DFT results

With LDA, we obtain for 2H-aluminium phosphide a formation energy from the elements of -0.63 eV per atom. In the lab, AlP (F-43m) shows a formation enthalpy of -160 kJ/mol.
With GGA-PBEsol, we obtain for Cu6PtNi [P-6m2] a formation energy from the elements of -0.03 eV per atom.
Calculations on ordered HfGe0.5Si1.5N4 [Cm] with GGA-PBEsol (remark: doubtful: it includes the strain energy of another functional's geometry) yield a formation energy from the elements of -0.95 eV per atom.
Calculations on M-yttrium tantalate [C2/c] with MACE-MPA-0+D3(BJ) (machine-learned potential) yield a formation energy from the elements of -3.48 eV per atom. Measurements on it find a formation enthalpy of -2067 kJ/mol (powder, 298 K, oxide melt solution calorimetry).
Calculations on TiZr2SiO8 [C2/m] with GGA-PBEsol (remark: doubtful: it includes the strain energy of another functional's geometry) yield a formation energy from the elements of -3.08 eV per atom.
With GGA-PBE, we obtain for orthorhombic copper diselenide (remark: doubtful: it includes the strain energy of another functional's geometry) a formation energy from the elements of -0.02 eV per atom. In the lab, it shows a formation enthalpy of -43.1 kJ/mol (at 298 K, by calorimetry).
With PW91, we obtain for NiPtAg6Cu8 [Pm] (remark: doubtful: it includes the strain energy of another functional's geometry) a formation energy from the elements of 0.10 eV per atom.
Calculations on SnGe3Sb4 [P-3m1] with GGA-PBE yield a formation energy from the elements of 0.14 eV per atom.
With r²SCAN, we obtain for Cd5SSe4 [Imm2] a formation energy from the elements of -0.77 eV per atom.
With GGA-PBEsol, we obtain for Li4InVO6 [Cm] a formation energy from the elements of -2.11 eV per atom.
With LAK, we obtain for rhombohedral Al4C3 [R-3m] (remark: doubtful: it includes the strain energy of another functional's geometry) a formation energy from the elements of -0.21 eV per atom. Experimentally, Al4C3 (R-3m) has a formation enthalpy of -51.6 kcal/mol, or -0.32 eV/atom (298 K).
Calculations on Pt2Si3 [P63/mmc] with PET-OMat-S (machine-learned potential) yield a formation energy from the elements of -0.54 eV per atom.
With GGA-PBEsol, we obtain for tetrapalladium sulfide [P-421c] a formation energy from the elements of -0.24 eV per atom. In experiments on it, the formation enthalpy is -16.5 kcal/mol (298 K).
With r²SCAN+D3(BJ)-ATM, we obtain for berndtite (tin(IV) sulfide) [P-3m1] a formation energy from the elements of -0.59 eV per atom. Measurements on it find a formation enthalpy of -40 kcal/mol (berndtite).
With GGA-PBE, we obtain for ordered Sc0.75In0.25N [C2/m] a formation energy from the elements of -1.34 eV per atom.
With LDA, we obtain for In5GaN3As3 [P31m] a formation energy from the elements of 0.04 eV per atom.
Calculations on Pb3SSeTe [P3m1] with r²SCAN (remark: doubtful: it includes the strain energy of another functional's geometry) yield a formation energy from the elements of -0.62 eV per atom.
Calculations on Si3CGe2 [Imm2] with GGA-PBEsol (remark: doubtful: it includes the strain energy of another functional's geometry) yield a formation energy from the elements of 0.16 eV per atom.
Calculations on ordered Ga0.2Al0.8N [C2/m] with GGA-PBE yield a formation energy from the elements of -0.97 eV per atom.
Calculations on ordered Hf0.25Zr0.25Ti0.5Ge0.5Si1.5 [C2] with GGA-PBE (remark: doubtful: it includes the strain energy of another functional's geometry) yield a formation energy from the elements of -0.48 eV per atom.
With PET-OMAD-S (machine-learned potential), we obtain for WZ indium(III) arsenide a formation energy from the elements of -0.19 eV per atom. In the lab, InAs (F-43m) shows a formation enthalpy of -58.6 kJ/mol, or -0.304 eV/atom (298 K).
With r²SCAN+rVV10, we obtain for TaSiAs [P4/nmm] (remark: doubtful: it includes the strain energy of another functional's geometry) a formation energy from the elements of -0.56 eV per atom.
Calculations on Pt3SeS5 [R3] with MACE-MPA-0+D3(BJ) (machine-learned potential) (remark: doubtful: it relaxed to a cell whose proportions differ from the given one's by over 8%) yield a formation energy from the elements of -0.44 eV per atom.
Calculations on a sheet of Bi2Sb2SeSTe4 with SevenNet-l3i5 (machine-learned potential) yield a formation energy from the elements of -0.24 eV per atom.